Computed values

At the PBE level, CuAlCr4S8 in F-43m shows a maximum site-projected spin moment of 2.688 μ_B. As measured, CuAlCr4S8 (F-43m) has an ordered moment of 2.2 μB (for Cr, 2 K, powder neutron diffraction).